First-principles data

With r²SCAN, we obtain for fcc platinum an electronic density of states near the Fermi level (within about 0.4 eV) of 1.463 states/eV per atom. With optB88-vdW, we obtain for LaYRu4Si4 in Cmmm, No. 65 an electronic density of states near the Fermi level (within about 0.4 eV) of 0.489 states/eV per atom. With MS2, we obtain for hexagonal hafnium diboride an electronic density of states near the Fermi level (within about 0.4 eV) of 0.092 states/eV per atom. With r²SCAN, we obtain for ordered Zr0.5Ti0.5C in P4/mmm, No. 123 ((1,1) superlattice) an electronic density of states near the Fermi level (within about 0.4 eV) of 0.146 states/eV per atom, a direction-averaged ωp of 3.329 eV, a basal-plane Drude plasma energy ħω_p of 3.280 eV, an ωp ∥ c of 3.425 eV, a mean ρ0 × λ over crystal directions of 28.36 10⁻¹⁶ Ω m² and an in-plane ρλ product of 29.67 10⁻¹⁶ Ω m². With GGA-PBE, we obtain for metallic lithium (Li) in Im-3m, No. 229 (initial structure: I-43d) an electronic density of states near the Fermi level (within about 0.4 eV) of 0.475 states/eV per atom and a structural energy difference ΔE relative to the bcc phase of 0.54 meV per atom. Calculations on ordered Na0.25Li0.75 in Fm-3m, No. 225 with GGA-PBEsol yield an electronic density of states near the Fermi level (within about 0.4 eV) of 0.482 states/eV per atom, a Hill shear modulus of 3.75 GPa, a Young's modulus (Voigt–Reuss–Hill average) of 10.15 GPa, a maximum phonon frequency at Γ (simulation cell) of 272.0 cm-1, a mixing energy relative to Li and Na in the Im-3m structure of 44.10 meV per atom and a ν (Hill average) of 0.354. With GGA-PBEsol, we obtain for AlB2-type NbB2 in P6/mmm an electronic density of states near the Fermi level (within about 0.4 eV) of 0.324 states/eV per atom, a Hill shear modulus of 211.8 GPa, a Young's modulus (Voigt–Reuss–Hill average) of 515.3 GPa, an elastic stiffness constant C11 of 609.0 GPa, an elastic stiffness constant C12 of 123.5 GPa and an elastic stiffness constant C13 of 205.1 GPa. Experimentally, it has a Young's modulus of 539 GPa (powder). Calculations on hcp barium metal in P63/mmc, No. 194 with RPBE yield an electronic density of states near the Fermi level (within about 0.4 eV) of 1.259 states/eV per atom and a structural energy difference ΔE relative to the bcc phase of 166.3 meV per atom.